Simulation summary

Mg$_{5}$CdS$_{6}$ (R3, no. 146) by r2SCANh → theoretical least direct gap 4.16 eV, density 2.56 g/cm³, energy above competing phases 20 meV/atom
PbHg$_{3}$Te$_{4}$ (I-42m, no. 121) by r2SCAN+rVV10 → volume 37.7 Å³ per atom
Rb$_{2}$LiSn$_{4}$ (P422, no. 89) by DFT-PBE → net magnetic moment 0.00 μB per atom
BiSiTe$_{3}$ (P-31m, no. 162) by DFT-HSE06 → theoretical least direct gap 1.26 eV [lab value: BiSiTe3 (R-3): band gap 0.25 eV (infrared absorption edge)]
MgBe$_{2}$As$_{2}$ (P-3m1, no. 164) by DFT-HSE06 → theoretical band gap 0.98 eV
CdSbS$_{2}$Cl (Pnma, no. 62) by r2SCAN+rVV10 → density 4.76 g/cm³, energy above competing phases -22 meV/atom, cohesive energy 3.09 eV/atom
BaCuScTe$_{3}$ (Cmcm, no. 63) by HSEsol → theoretical band gap 0.76 eV
PbMgB$_{2}$O$_{5}$ (P-1, no. 2) by DFT-r2SCAN → formation energy -2.40 eV per atom
HfTiMo (Imma, no. 74) by DFT-PBE → volume 18.3 Å³ per atom
Y$_{2}$ScTl$_{3}$ (P-3m1, no. 164) by DFT-r2SCAN → volume 25.8 Å³ per atom
Tl$_{2}$BiF$_{5}$ (P2$_{1}$/m, no. 11) by DFT-r2SCAN → density 7.87 g/cm³, energy above competing phases 20 meV/atom, cohesive energy 3.60 eV/atom
Ge2W5As2Te10 (P-6m2) by r2SCAN+rVV10 → formation energy -0.06 eV per atom
Li2MoN2 (P-3m1) by DFT-HSE06 → density 5.26 g/cm³
chalcopyrite AgFeSe2 (I-42d) by DFT-r2SCAN → theoretical band gap 0.67 eV [lab value: band gap 0.23 eV (chalcopyrite)]
YbHO (F-43m, no. 216) by r2SCAN+rVV10 → formation energy -2.27 eV per atom
AgGdTe$_{2}$ (P3m1, no. 156) by r2SCAN+rVV10 → volume 31.6 Å³ per atom
La$_{4}$Mn$_{3}$O$_{12}$ (P-1, no. 2) by DFT-r2SCAN → largest atomic moment 2.47 μB, magnetisation 0.00 T, lead of parallel spins over the best other order -17 meV per magnetic atom
MnSiB (Cmcm, no. 63) by DFT-r2SCAN → volume 9.7 Å³ per atom
LaRh$_{2}$Be$_{2}$ (I4/mmm, no. 139) by r2SCAN+rVV10 → formation energy -0.52 eV per atom
(N2)(S8)2(AsNS2Cl2)(S2Cl2) (P1) by r2SCAN+D4 → net magnetic moment 0.00 μB per atom
Ti3FeBe3Si2 (P-62m) by DFT-PBE → net magnetic moment 0.00 μB per atom
NaMgSi (P4/nmm, no. 129) by DFT-PBE → net magnetic moment 0.00 μB per atom
AlPO4 (I-4) by DFT-r2SCAN → formation energy -2.84 eV per atom [lab value: AlPO4 (hexagonal, P3121): formation enthalpy -1734 kJ/mol (298.15 K)]
Pd(BF$_{4}$)F (P4/n, no. 85), species: BF3 by DFT-r2SCAN → mean energy to give off all its BF3 as a solid 0.06 eV per formula unit of BF₃, mass that it can give off as BF3 32 %
Li$_{2}$BeF$_{4}$ (P-3m1, no. 164) by DFT-r2SCAN → density 2.57 g/cm³, energy above competing phases 23 meV/atom, cohesive energy 4.80 eV/atom
KSbO$_{3}$ (R-3, no. 148) by DFT-HSE06 → volume 15.4 Å³ per atom [lab value: volume 15.11 Å³/atom (diffraction)]
K3SbSe3 (P213) by r2SCAN+rVV10 → density 3.45 g/cm³, energy above competing phases -93 meV/atom, cohesive energy 3.08 eV/atom
ZnCo2MnO4 (Pmn21) by r2SCAN+U+rVV10 → density 5.17 g/cm³, energy above competing phases 29 meV/atom
AuSbF$_{8}$ (P-1, no. 2) by r2SCAN+D4 → formation energy -1.88 eV per atom
CsIO$_{3}$ (R3m, no. 160) by DFT-r2SCAN → density 4.96 g/cm³, energy above competing phases -84 meV/atom, cohesive energy 3.11 eV/atom [lab value: CsIO3 (monoclinic): density 4.85 g/cm³]
CoNi$_{2}$B$_{3}$ (Cmcm, no. 63) by DFT-r2SCAN → formation energy -0.26 eV per atom
ReCoOs (Ama2, no. 40) by DFT-r2SCAN → density 18.45 g/cm³, energy above competing phases 69 meV/atom, cohesive energy 6.79 eV/atom, states at Fermi level 0.42 per eV per atom